Computed values

When Cs2SeCl2Br4 in I4/mmm, #139 is calculated with MACE-MPA-0+D3(BJ) (machine-learned potential), the cell volume per atom is 34 Å³ per atom.
We ran DFT (r2SCAN) on CuV3O8 in C2/m, #12 (under biaxial strain of -1% in the (010) plane) and found that its distance from copper to the furthest atom in its first coordination sphere is 1.879 Å and its perpendicular strain ε⊥ along the (010) normal is 0.807 %.
When Nb2Mo3N5 in P-6m2, #187 is calculated with PET-OMat-S (machine-learned potential), the C44 is 145.6 GPa, the Hill-averaged Poisson ratio is 0.286, the longitudinal acoustic velocity (polycrystalline average) is 8.019 km/s, the transverse elastic wave velocity in the polycrystal is 4.393 km/s and the Debye temperature derived from elastic moduli is 665.2 K.
We ran rev-vdW-DF2 on GeIBr2 in C2/m, #12 and found that its cell volume per atom is 38 Å³ per atom.
We ran DFT (r2SCAN) on CsK3S2 in Fmmm, #69 (remark: doubtful) and found that its hole effective mass (harmonic mean over directions) is 3.309 m₀.
When Hf3Ge3S2Se10 in Cm, #8 is calculated with r²SCAN+D3(BJ), the N(E) within ~0.4 eV of EF is 0.132 states/eV per atom.
Experiment gives Xe (Fm-3m) a band gap of 9.3 eV (6 K, Wannier fit to the exciton series in reflectivity). We ran r²SCAN+D3(BJ) on xenon in P6_3/mmc, #194 and found that its calculated band gap is 6.9 eV.
We ran DFT (PBEsol) on IrAl8 in I4/mmm, #139 (at 5 GPa) and found that its N(E) within ~0.2 eV of EF is 0.427 states/eV per atom.
We ran HSE06+D3 on Bi5SbS4Te5 in P3m1 (+2% biaxial strain in the (0001) plane, other dimensions held) and found that its calculated band gap is 0.5 eV.
When Sc4SiSe2S in Cmmm, #65 is calculated with DFT (PBEsol), the N(E) within ~0.4 eV of EF is 0.393 states/eV per atom and the total energy with respect to the I4/mmm-ordered phase is 13.63 meV atom⁻¹.
When SrCuSF in P4/nmm, #129 (uniaxial strain ε = -3.6% along [001]) is calculated with PBEsol+D3(BJ) (remark: doubtful), the hole effective mass (harmonic mean over directions) is 0.853 m₀.
When InGaWO6 in P-31c, #163 (uniaxial strain ε = -0.5% along [0001]) is calculated with B3PW91, the calculated band gap is 4.4 eV.
We ran PET-OMat-S+D3(BJ) (machine-learned potential) on tetragonal copper cadmium germanium selenide (under biaxial strain of -4.5% in the (100) plane) and found that its E(ε) − E(0) is 16.79 meV atom⁻¹ and its ⟨σ∥⟩ (tension positive) is -2.680 GPa.
We ran HSE06+D3 on COTe in R3m (+2% uniaxial strain along [11-20]) (remark: doubtful: the differences between the cells may be largely numerical noise or rounding) and found that its lowest zone-center optical phonon frequency (negative if imaginary) is 68.27 cm⁻¹.
We ran PET-OMat-S (machine-learned potential) on CrPt in Pmma, #51 (remark: not the ground state) and found that its lowest zone-center optical phonon frequency (negative if imaginary) is 88.14 cm⁻¹.
When CoNi2Sn in P4/mmm, #123 is calculated with vdW-DF-C09, the magnetization M is 0.3 Bohr magnetons per atom.
When Ca2CrP3 in P-1, #2 is calculated with DFT (r2SCAN), the distance from chromium to the furthest atom in its first coordination sphere is 2.226 Å.
We ran DFT (PBEsol) on scandium niobate in P-4m2, #115 and found that its ΔHf is -3.1 eV/atom.
We ran DFT (PBEsol) on a sheet of Pb4Se3Te (remark: doubtful) and found that its electron effective mass m* is 0.12 m₀.
When Ru2IrCo3Ni2 in Pmmm is calculated with DFT (PBEsol), the cell volume per atom is 12 Å³ per atom.
We ran PET-OMat-S (machine-learned potential) on PbSn4Te5 in I4/m, #87 and found that its bulk elastic modulus is 38 GPa.
When CaZn2O3 in P3m1, #156 (at 3 GPa) is calculated with DFT (LDA), the cell volume per atom is 13 Å³ per atom.
When K6GaBAs4 in C2 is calculated with hybrid DFT (HSE06), the ΔHf is -0.4 eV/atom.
We ran DFT (r2SCAN) on MoMnAs in P-43m, #215 (uniaxial ε_[110] = +1.5%, ε⊥ = 0) and found that its N(E) within ~0.4 eV of EF is 0.409 states/eV per atom, its E(ε) − E(0) is 3.041 meV atom⁻¹ and its uniaxial stress σ (positive in tension) is 4.164 GPa.